At the r2SCAN+U level, ZnNiSi2O6 [C2/c] shows a dE_g/dP of 10.7 meV/GPa, a theoretical V(dE_g/dV) of -1.04 eV, a theoretical direct-gap volume deformation potential a_V of -1.04 eV, a volume dependence of the magnetic moment, ∂ln m/∂ln V of -0.01 and an incompressibility K of 96.9 GPa. At the DFT-r2SCAN level, Sr4HgSn2 [R-3m] shows a dE_g/dP of -68.5 meV/GPa, a theoretical V(dE_g/dV) of 2.03 eV, a theoretical direct-gap volume deformation potential a_V of 0.83 eV and an incompressibility K of 29.6 GPa. At the r2SCAN+rVV10 level, C15H9BrN2O [P-1] shows a dE_g/dP of -120 meV/GPa, a theoretical V(dE_g/dV) of 1.36 eV, a theoretical direct-gap volume deformation potential a_V of 1.12 eV and an incompressibility K of 11.3 GPa. According to DFT-r2SCAN, TlCr3Se5 [C2/m] has a dE_g/dP of -27.5 meV/GPa, a theoretical V(dE_g/dV) of 1.23 eV, a theoretical direct-gap volume deformation potential a_V of 0.30 eV, a volume dependence of the magnetic moment, ∂ln m/∂ln V of 0.33 and an incompressibility K of 44.9 GPa. According to DFT-r2SCAN, Ag2AuSbS4 [Pmn21] has a dE_g/dP of 10.4 meV/GPa, a theoretical V(dE_g/dV) of -0.38 eV, a theoretical direct-gap volume deformation potential a_V of -1.66 eV and an incompressibility K of 36.8 GPa. According to r2SCAN+rVV10, BaN [C2/m] has a dE_g/dP of 108 meV/GPa, a theoretical V(dE_g/dV) of -2.89 eV, a volume dependence of the magnetic moment, ∂ln m/∂ln V of 0.02 and an incompressibility K of 26.7 GPa. According to DFT-r2SCAN, FeSbSe [P2_1/c] has a dE_g/dP of 9.6 meV/GPa, a theoretical V(dE_g/dV) of -1.12 eV, a theoretical direct-gap volume deformation potential a_V of -1.33 eV and an incompressibility K of 117 GPa. At the DFT-r2SCAN level, AgCuGaF6 [C2/c] shows a dE_g/dP of -72.3 meV/GPa, a theoretical V(dE_g/dV) of 3.25 eV, a theoretical direct-gap volume deformation potential a_V of 3.19 eV, a volume dependence of the magnetic moment, ∂ln m/∂ln V of 0.23 and an incompressibility K of 45.0 GPa. At the DFT-r2SCAN level, La2Si2O7 [P1] shows a dE_g/dP of 36.2 meV/GPa, a theoretical V(dE_g/dV) of -4.54 eV, a theoretical direct-gap volume deformation potential a_V of -4.64 eV and an incompressibility K of 126 GPa. At the r2SCAN+U level, Sr2MnSn2O8 [C2/m] shows a dE_g/dP of 41.2 meV/GPa, a theoretical V(dE_g/dV) of -4.70 eV, a theoretical direct-gap volume deformation potential a_V of -4.83 eV, a volume dependence of the magnetic moment, ∂ln m/∂ln V of 0.45 and an incompressibility K of 114 GPa. At the r2SCAN+rVV10 level, Ba2InSbTe5 [Cmc2_1] shows a dE_g/dP of 5.5 meV/GPa, a theoretical V(dE_g/dV) of -0.18 eV, a theoretical direct-gap volume deformation potential a_V of -0.17 eV and an incompressibility K of 33.0 GPa. At the r2SCAN+rVV10 level, Ba(NH3)2(BH4)2 [Pnc2] shows a dE_g/dP of -30.7 meV/GPa, a theoretical V(dE_g/dV) of 0.51 eV, a theoretical direct-gap volume deformation potential a_V of 0.51 eV and an incompressibility K of 16.4 GPa. According to r2SCAN+rVV10, C2H10Br2N4OS2 [P2/c] has a dE_g/dP of -28.8 meV/GPa, a theoretical V(dE_g/dV) of 0.39 eV, a theoretical direct-gap volume deformation potential a_V of 0.14 eV and an incompressibility K of 13.7 GPa. Experimentally, Bi2Ga4O9 (Pbam) has a bulk modulus of 102 GPa (synchrotron powder XRD in diamond anvil cell). At the DFT-r2SCAN level, Bi2Ga4O9 [Pbam] shows a dE_g/dP of -16.5 meV/GPa, a theoretical V(dE_g/dV) of 1.70 eV, a theoretical direct-gap volume deformation potential a_V of 2.40 eV and an incompressibility K of 103 GPa. Measurements on In0.5Ga0.5P (alloy, F-43m) find a pressure slope of the gap of 84 meV/GPa. At the DFT-r2SCAN level, CuPt-type In0.5Ga0.5P shows a dE_g/dP of 65.5 meV/GPa, a theoretical V(dE_g/dV) of -4.94 eV, a theoretical direct-gap volume deformation potential a_V of -4.94 eV and an incompressibility K of 75.4 GPa. At the DFT-r2SCAN level, pyrite-type ZnS2 shows a dE_g/dP of 3.8 meV/GPa, a theoretical V(dE_g/dV) of -0.30 eV, a theoretical direct-gap volume deformation potential a_V of 3.60 eV and an incompressibility K of 80.8 GPa. When Sr3AlSb3 (Cmce) is measured, the bulk modulus is 34.2 GPa (speed of sound). According to r2SCAN+rVV10, Sr3AlSb3 [Cmce] has a dE_g/dP of -39.2 meV/GPa, a theoretical V(dE_g/dV) of 1.51 eV, a theoretical direct-gap volume deformation potential a_V of 1.51 eV and an incompressibility K of 38.6 GPa. According to DFT-r2SCAN, K3Na(SO4)2 [P-3m1] has a dE_g/dP of 165 meV/GPa, a theoretical V(dE_g/dV) of -6.32 eV, a theoretical direct-gap volume deformation potential a_V of -5.92 eV and an incompressibility K of 38.2 GPa. At the r2SCAN+rVV10 level, BaAg2HfS4 [I222] shows a dE_g/dP of -72.2 meV/GPa, a theoretical V(dE_g/dV) of 3.02 eV, a theoretical direct-gap volume deformation potential a_V of 3.39 eV and an incompressibility K of 41.9 GPa. According to DFT-r2SCAN, Si2(CN2)N2 [Aea2] has a dE_g/dP of 13.3 meV/GPa, a theoretical V(dE_g/dV) of -1.43 eV and an incompressibility K of 108 GPa. According to DFT-r2SCAN, BaZn2(BO3)2 [P-1] has a dE_g/dP of 56.6 meV/GPa, a theoretical V(dE_g/dV) of -3.71 eV, a theoretical direct-gap volume deformation potential a_V of -2.97 eV and an incompressibility K of 65.4 GPa. According to r2SCAN+rVV10, CsTbCdTe3 [Cmcm] (remark: 4f levels left out) has a dE_g/dP of -101 meV/GPa, a theoretical V(dE_g/dV) of 2.10 eV, a theoretical direct-gap volume deformation potential a_V of 1.02 eV and an incompressibility K of 20.8 GPa. According to DFT-r2SCAN, AgAl2O(BO3)2 [C2] has a dE_g/dP of 27.2 meV/GPa, a theoretical V(dE_g/dV) of -2.70 eV, a theoretical direct-gap volume deformation potential a_V of -2.00 eV, a volume dependence of the magnetic moment, ∂ln m/∂ln V of 0.10 and an incompressibility K of 99.4 GPa. As measured, LaNbO4 (C2/c) has a bulk modulus of 111 GPa (high-pressure study to 3.3 GPa). At the DFT-r2SCAN level, LaNbO4 [P2/c] shows a dE_g/dP of 6.0 meV/GPa, a theoretical V(dE_g/dV) of -0.84 eV, a theoretical direct-gap volume deformation potential a_V of -1.25 eV and an incompressibility K of 140 GPa. At the DFT-r2SCAN level, SnTa2O6 [C2/m] shows a dE_g/dP of -83.8 meV/GPa, a theoretical V(dE_g/dV) of 7.91 eV, a theoretical direct-gap volume deformation potential a_V of 8.02 eV and an incompressibility K of 94.5 GPa. According to DFT-r2SCAN, BiMgGaS4 [Imma] has a dE_g/dP of 12.9 meV/GPa, a theoretical V(dE_g/dV) of -0.94 eV, a theoretical direct-gap volume deformation potential a_V of -3.30 eV and an incompressibility K of 72.6 GPa. According to r2SCAN+rVV10, BaAgTeF [P4/nmm] has a dE_g/dP of 65.0 meV/GPa, a theoretical V(dE_g/dV) of -3.08 eV, a theoretical direct-gap volume deformation potential a_V of -3.08 eV and an incompressibility K of 47.4 GPa. At the DFT-r2SCAN level, Zn2MoO4(SeO3) [P21] shows a dE_g/dP of -38.3 meV/GPa, a theoretical V(dE_g/dV) of 1.65 eV, a theoretical direct-gap volume deformation potential a_V of 1.75 eV and an incompressibility K of 43.1 GPa. Experimentally, CaTiO3 (orthorhombic perovskite, Pnma) has a bulk modulus of 181 GPa (300 K, high-pressure XRD equation of state). According to DFT-r2SCAN, CaTiO3 [R-3] has a dE_g/dP of 10.8 meV/GPa, a theoretical V(dE_g/dV) of -1.60 eV, a theoretical direct-gap volume deformation potential a_V of -1.63 eV and an incompressibility K of 148 GPa. According to r2SCAN+rVV10, C3H7O2N [P-1] has a dE_g/dP of 52.2 meV/GPa, a theoretical V(dE_g/dV) of -0.52 eV, a theoretical direct-gap volume deformation potential a_V of -1.32 eV and an incompressibility K of 9.9 GPa. According to r2SCAN+rVV10, TcC4H6S4 [C2/m] has a dE_g/dP of -51.4 meV/GPa, a theoretical V(dE_g/dV) of 0.68 eV, a theoretical direct-gap volume deformation potential a_V of 0.33 eV and an incompressibility K of 13.3 GPa. At the DFT-r2SCAN level, Sr2ZnCoO2S2 [P3m1] shows a dE_g/dP of -20.5 meV/GPa, a theoretical V(dE_g/dV) of 1.44 eV, a theoretical direct-gap volume deformation potential a_V of 1.36 eV, a volume dependence of the magnetic moment, ∂ln m/∂ln V of 0.17 and an incompressibility K of 70.0 GPa.